Formula  Space group  Case  Theory  Remark  Result  lab value
Hf₃Si  I4̄, no. 82  -  r2SCAN  -  N(E) within ~0.4 eV of EF 0.806 states/eV per atom  -
Lu₂Zn₃Si  Fmmm, no. 69  -  PET-OMAD-S (machine-learned potential)  -  volume per atom 17.8 Å³ per atom  -
HgCdS₂  R3m, no. 160  -  r2SCAN  -  hole conductivity effective mass (directional harmonic mean) 0.178 m_0  -
NbAu₂  P6/mmm, no. 191  -1.5% biaxial strain in the (11-20) plane  PBEsol  -  volume per atom 16.5 Å³ per atom  unstrained NbAu2 (P6/mmm): volume = 16.69 Å³/atom (diffraction)
Ti₄MoGa  P4/mcc, no. 124  -  OFR2  -  N(E) within ~0.4 eV of EF 1.224 states/eV per atom  -
Ni₂MnTaO₆  R3, no. 146  -  r2SCAN  doubtful  N(E) within ~0.2 eV of EF 0.341 states/eV per atom  -
YbScRh2Te2  P-4m2  -0.5% biaxial strain in the (001) plane  r²SCAN-L  -  volume per atom 21.7 Å³ per atom  -
Ni2InCuSn4  P-3m1  -  r2SCAN  -  N(E) within ~0.2 eV of EF 0.405 states/eV per atom; G_VRH 40.52 GPa; Young's modulus (Voigt–Reuss–Hill average) 105.2 GPa; c11 140.4 GPa; c12 67.34 GPa; c13 53.64 GPa  -
copper(II) chloride (CuCl₂)  -  2D sheet, -1.2% uniaxial strain in its plane, at right angles to a shortest lattice vector  r2SCAN  -  IP 7.12 eV  -
Mg2PtPd3  Cmmm  +1.5% biaxial strain in the (001) plane  LDA  -  N(E) within ~0.2 eV of EF 0.439 states/eV per atom  -
CoZn  Pmmn  -  HISS  doubtful: it relaxed to a cell whose proportions differ from the given one's by over 8%  magnetic moment 0.90 Bohr magnetons per atom  -
magnesium sesquicarbide (Mg₂C₃)  Pnnm, no. 58  -  DD-PBE0  -  computed E_gap 2.73 eV  -
Mg₂CdHg₂Te₅  C222₁, no. 20  -  r²SCAN+rVV10  -  ΔHf -0.57 eV/atom  -
LaGaO3  Pm-3m  -  mBEEF  -  volume per atom 11.6 Å³ per atom  LaGaO3 (Pnma): volume = 11.74 Å³/atom (diffraction)
Pt₂RuAl₄  R3m, no. 160  on the lattice of Ni2RuAl4  r2SCAN  -  avg. NN distance rNN 2.507 Å; average Pt-site bond length (12 nearest neighbors) 2.671 Å  -
BaFeIrO₆  P312, no. 149  at 1.5 GPa  PBEsol  -  incompressibility 108 GPa  -